ZnPH (Cc) by r2SCAN → average volume per atom 16.6 Å³ per atom
SrAg2Ta2O7 (I4/mmm) by r2SCAN+rVV10 → average volume per atom 13.7 Å³ per atom
Cs2SbCl6 (Fm-3m) by PBE → average volume per atom 34.6 Å³ per atom
Sr2HfO4 (Cmce) by r2SCAN → average volume per atom 15.2 Å³ per atom
H6Si2O (I41md) by PBE → average volume per atom 20.2 Å³ per atom [lab value: H6Si2O (P212121): volume 13.08 Å³/atom (diffraction)]
Na4FeO2Cl3 (P2/m) by r2SCAN+U → average volume per atom 21.4 Å³ per atom
K2Ga2Ti3O10 (R3) by r2SCAN → average volume per atom 12.1 Å³ per atom
RaMnO3 (P63/mmc) by r2SCAN+U → average volume per atom 14.5 Å³ per atom